Simulation summary

r2SCAN run on monoclinic TaGaOCl4 (C2), 2D sheet, 2-layer stack finished: effective mass of electrons = 0.78 m₀
HISS run on D024 TiPd3 (P63/mmc) finished: mean atomic volume = 14.6 Å^3/atom; vs observed: TiPd3 (Pm-3m): volume 13.94 Å³/atom (diffraction)
r2SCAN run on Co3Zn2Ge2 (R-3m), Pd substituting for Co (11-fold site), 1 in 12 finished: substitution energy E_sub = -0.60 eV
rVV10 run on triclinic Sn3Ge3Se2Te4 (P1), Sb at the Ge position (site 3 of 3), 1-in-6 replacement finished: a-axis lattice constant = 4.341 angstrom, lattice parameter b = 7.559 angstrom, c = 12.00 angstrom, avg. dopant–NN distance (6 neighbors) = 3.150 angstrom, ΔV/V (per-atom volumes) = 1.402 %
LDA run on tetragonal Ni6AuCu2Sn3 (I4/mmm), neutral H at an interstitial site, simulation box of 24 atoms finished: D(E) averaged from about 0.4 eV below to about 0.4 eV above EF = 0.517 states/eV per atom
PET-OMat-S (machine-learned potential) run on L10 NbIr, Hf at the Nb position, 1-in-16 replacement finished: substitution energy E_sub = -0.66 eV
PBEsol run on tetragonal CaLaYAg (P4mm) finished: elastic modulus C33 = 35.47 GPa, elastic modulus C44 = 24.88 GPa, polycrystalline Poisson's ratio ν (Hill average) = 0.300, longitudinal acoustic velocity (polycrystalline average) = 3.225 km/s, speed of sound (shear waves, polycrystal) = 1.723 km/s, Debye temperature from elastic constants = 185.7 K
rMS-RPBEl run on rhombohedral CaYTeSe (R3m), neutral N at an interstitial site, 28-atom cell, μi = μi(pure element) (remark: doubtful: it includes the strain energy of another functional's geometry) finished: E_form = -1.11 eV